Ag2AsBa2P [No. 187]
functional: HISS
calculated E_gap: 0.93 eV

AgZnPO4 (silver zinc phosphate) [No. 82], ε_biax = +1.6% in the (001) plane
functional: PBEsol
remark: without LO-TO splitting
highest Γ-point phonon frequency: 987 cm⁻¹

CuGa3P2Te2 [No. 115]
functional: AM05
remark: without LO-TO splitting
highest Γ-point phonon frequency: 339 cm⁻¹

LaNi4Sn [No. 65]
functional: PET-OMat-S (machine-learned potential)
Hill-averaged shear modulus G_H: 50.25 GPa
modulus of elasticity (Hill average): 132.3 GPa
VRH Poisson's ratio: 0.317
polycrystalline longitudinal sound velocity: 4.698 km/s
aggregate shear-wave velocity V_S: 2.434 km/s
Debye temperature (elastic): 321.4 K

AlGeTi [No. 189]
functional: r2SCAN
calculated E_gap: 0.00 eV

Ag2Cl4Pb [No. 12], in the unit cell of Ag2PbBr4
functional: GFN1-xTB (tight binding)
calculated smallest valence-to-conduction band gap at the same k-point: 3.097 eV

SnTe (stannous telluride) [No. 194]
functional: MS1
cell volume per atom: 39.7 Å³ per atom
measured: SnTe (Fm-3m): volume 31.55 Å³/atom (diffraction)

titanite-type CaGe2O5 [No. 15], -3% [010] uniaxial strain, lateral dimensions fixed
functional: PBEsol
calculated smallest valence-to-conduction band gap at the same k-point: 2.987 eV

NbRu2Ti [No. 63]
functional: r2SCAN+SOC
remark: doubtful: it includes the strain energy of another functional's geometry
E_form: -0.53 eV atom⁻¹

SnPtO4 [P2/m]
functional: r2SCAN-L
electron effective mass: 1.42 m₀

PbSn2Te4Zn [No. 10]
functional: PET-OMAD-S (machine-learned potential)
bulk modulus B_0: 44 GPa

Br4O4Sc3V [No. 42], at 6 GPa
functional: r2SCAN+D3(BJ)
first-shell V bond distance (max.): 2.115 angstrom
ΔV/V: -10.47 %

BrH3S [No. 160], [1-100] axis strained uniaxially by -1.5%
functional: HSE06+BSE
E_b^exc of the direct-exciton ground state: 0.815 eV
energy of the lowest optically active exciton: 4.979 eV
refractive index at 589 nm including excitonic effects: 2.190

O4PdSr2 [No. 65]
functional: M06-SX
calculated smallest valence-to-conduction band gap at the same k-point: 3.275 eV

Pb4S3Se [P4/mmm]
functional: PBEsol
remark: without LO-TO splitting
highest Γ-point phonon frequency: 205 cm⁻¹

Al2CdPd9 [No. 164]
functional: LDA
calculated E_gap: 0.00 eV

Ge2MgO6Zn [No. 15]
functional: PBEsol
mean clamped-ion dielectric constant: 3.791
n_∞ (orientational average): 1.947

CuSbZn [No. 63]
functional: r2SCAN+rVV10
lowest zone-centre optic mode frequency (negative when imaginary): 53.90 cm⁻¹

Ag2SiSn [No. 123], in the unit cell of Ag2GaSn
functional: PBEsol
product of resistivity and electron mean free path along the c direction: 10.69 10⁻¹⁶ Ω m²

In2Se5 [No. 87]
functional: r2SCAN
E_form: -0.44 eV atom⁻¹

Ge2Si3Sn [No. 119]
functional: GFN1-xTB (tight binding)
Hill-averaged shear modulus G_H: 33.42 GPa
modulus of elasticity (Hill average): 87.68 GPa
c11: 131.1 GPa
c12: 41.18 GPa
c13: 60.55 GPa
c33: 111.7 GPa

AlIn6N7 [No. 119]
functional: PBEsol
remark: without LO-TO splitting
highest Γ-point phonon frequency: 626 cm⁻¹

HgS2Sn [No. 156], [11-20] axis strained uniaxially by +1.5%
functional: HSE06
remark: doubtful: two programs disagree under PBEsol
calculated E_gap: 0.46 eV

ZrTiOSe [P-6m2]
functional: MACE-MPA-0 (machine-learned potential)
c44: 90.00 GPa
VRH Poisson's ratio: 0.325
polycrystalline longitudinal sound velocity: 6.095 km/s
aggregate shear-wave velocity V_S: 3.104 km/s
Debye temperature (elastic): 420.4 K